Simulation summary

* zinc-blende GaN: DFT-PBE theoretical band gap 1.54 eV [observed: band gap 3.3 eV (cubic)]
* CdV₂O₆ (C2/m), using the ZnV₂O₆ cell parameters: DFT-PBEsol theoretical band gap 2.41 eV
* BaSrO₂ (R3̄m): DFT-PBE theoretical band gap 2.59 eV
* Bi₂GaTlO₆ (P6̄m2): PBE0@PBE theoretical band gap 2.76 eV
* BiSb (R3m): DFT-HSE06 (remark: doubtful: the gap is so narrow that the bands may be crossed or inverted) theoretical band gap 0.11 eV
* cubic diamond (C), P = 12 GPa: GW (G0W0@PBE) theoretical band gap 5.46 eV [observed: C (diamond, Fd-3m) at ambient pressure: band gap 5.5 eV (300 K)]
* HfSiO₄ (Cmmm): DFT-PBE theoretical band gap 1.83 eV [observed: HfSiO4 (amorphous): band gap 6.0 eV]
* GeSiO₄ (I4₁md), ε = +2.25% along [001], all other strain components zero: PBE0@PBE theoretical band gap 5.31 eV
* sinoite (Si₂N₂O): DFT-PBEsol theoretical band gap 4.94 eV
* TiPI (P3m1), using the ZrPI cell parameters: r2SCAN+rVV10 theoretical band gap 1.17 eV
* PtMn₃ (Pm3̄m): PW91 (remark: not the ground state) theoretical band gap 0.00 eV [observed: PtMn3 (cubic L1_2, Pm-3m): band gap 0 eV (metallic, no gap)]
* ScCu2InO4 (P-3m1): WC theoretical band gap 0.64 eV
* CsKCl₂ (R3̄m): GW (G0W0@PBE) theoretical band gap 7.67 eV
* In₈SeSTe₆ (Cmm2), +3% uniaxial deformation along [001]: PBE0 theoretical band gap 1.22 eV
* Ge₇Sn (P3m1), under biaxial strain of +3% in the (0001) plane, other dimensions fixed: DFT-HSE06 (remark: doubtful: the step to a band edge, which was taken from another method's bands, may not hold here) theoretical band gap 0.00 eV [observed: Ge7Sn (alloy, Fd-3m): band gap 0.49 eV (film, 4 K, photoluminescence peak)]
* NbW3S2Se6 (P3m1), +3.6% biaxial strain in the (0001) plane: vdW-DF theoretical band gap 0.00 eV